Computed values

Q: What does GFN1-xTB (tight binding) give for Ti3VC2N2 [Cm, #8] (biaxial ε_∥ = -2.4%, (001) plane)?
A: The cell volume per atom is 8.7 Å3/atom.

Task: estimate the EAM (force field) result for PtCu5 [P2/m].
Answer: Hill shear modulus 52.89 GPa and Young's modulus E in the Hill approximation 140.9 GPa

Q: What does PBE+U give for Rb2FeGe2O6 [C222_1, #20]?
A: The formation energy from the elements is -2.05 eV/atom.

Q: What does PBEsol give for InSc3O6 [R3, #146] (biaxial ε_∥ = -1%, (0001) plane)?
A: The energy difference ΔE with respect to the unstrained lattice is 2.609 meV atom⁻¹ and the mean biaxial stress (tension positive) is -3.563 GPa.

Task: estimate the PBE result for Ge2SSe3 [C2, #5].
Answer: softest optical mode frequency at q = 0 (negative if unstable) 48.02 1/cm

Task: estimate the HSE06 result for CrNbO4 [Cmmm] (+2.25% uniaxial strain along [010]).
Answer: largest on-site spin moment 2.464 Bohr magnetons

Q: What does HSE06 give for a sheet of GeSe (+2% uniaxial strain in its plane, at right angles to a shortest lattice vector, other dimensions held)?
A: The calculated minimum direct band gap is 1.377 eV.

Task: estimate the r²SCAN+rVV10 result for GeSSe [P3m1] (+1% uniaxial strain along [11-20]).
Answer: average DOS within approximately ±0.2 eV of the Fermi level 0.160 states/eV per atom

Q: What does WC give for Fe2Pt [R32, #155]?
A: The calculated VBM–CBM gap is 0.00 eV.

Task: estimate the PBE+D3(BJ) result for As [Imma, #74] (at 2 gigapascals).
Answer: cell volume per atom 20.0 Å3/atom
As measured, As (R-3m) at ambient pressure has a volume of 21.33 Å³/atom (78 K, diffraction).

Q: What does PBEsol give for Ge7Sn [P3m1, #156] (biaxial ε_∥ = +1%, (0001) plane)?
A: The energy difference ΔE with respect to the unstrained lattice is 1.889 meV atom⁻¹ and the mean biaxial stress (tension positive) is 1.330 GPa.

Q: What does SCAN give for α-MnTe [P63/mmc] (+2.4% biaxial strain in the (0001) plane)?
A: The largest on-site spin moment is 4.162 Bohr magnetons.
In experiments on unstrained MnTe (NiAs type, P63/mmc), the ordered moment is 5 μB (for Mn).

Task: estimate the r2SCAN result for a sheet of Cs2Se.
Answer: conduction band minimum below the vacuum level 0.62 eV

Task: estimate the LDA result for CsCuVN2 [P-4m2, #115].
Answer: magnetic moment per atom 0.00 μ_B/atom

Q: What does PBE0@PBE give for Cd2SSe [P-4m2, #115] (biaxial ε_∥ = +4.5%, (001) plane)?
A: The calculated VBM–CBM gap is 2.13 eV.

Q: What does LDA give for WSbF [P-6m2, #187] (at 1 gigapascals)?
A: The cell volume per atom is 16.7 Å3/atom.

Task: estimate the PBE+D3(BJ) result for SnSeTe [P3m1, #156] (biaxial ε_∥ = -1%, (0001) plane) (remark: doubtful).
Answer: c 5.592 angstrom, maximum distance from Te to its first-shell neighbors 3.234 angstrom and strain along the (0001) plane normal 1.785 %

Task: estimate the PBE result for rock-salt SrSe [Fm-3m, #225] (remark: without LO-TO splitting).
Answer: highest-frequency Γ mode without LO–TO splitting 128 1/cm
Experiment gives it a zone-centre TO phonon of 141 cm⁻¹.

Task: estimate the GFN1-xTB (tight binding) result for InGaAl2P4 [Pm, #6] (shear strain of +6.75% between the [001] and [100] directions).
Answer: energy difference ΔE with respect to the unstrained lattice 8.948 meV atom⁻¹ and shear component of the stress tensor 1.853 GPa

Q: What does PET-OMat-S (machine-learned potential) give for CoNiB [Ima2, #46]?
A: The formation energy from the elements is -0.24 eV/atom.

Q: What does PBEsol give for Rb4PdPtC4 [C2/m, #12] (shear strain of +4.5% between the [010] and [100] directions)?
A: The effective mass of electrons is 0.35 m_e.

Q: What does SevenNet-0 (machine-learned potential) give for Sr2BiNbO6 [Pmm2]?
A: The cell volume per atom is 17.6 Å3/atom.

Task: estimate the PBE result for CsCl [Pm-3m, #221] (-4.5% equibiaxial strain in (110), other strain components zero).
Answer: softest optical mode frequency at q = 0 (negative if unstable) 86.10 1/cm and ε_∞ (isotropic average) 2.918
In the lab, unstrained CsCl (Pm-3m) shows an electronic permittivity of 2.62 (square of refractive index).

Task: estimate the PBEsol result for Ba2La2CdO6 [I4/mmm, #139] (in the Ba2La2MnO6 lattice).
Answer: average nearest-neighbor distance ⟨d_NN⟩ 2.250 angstrom and mean distance between the cadmium site and the 4 closest atoms 1.890 angstrom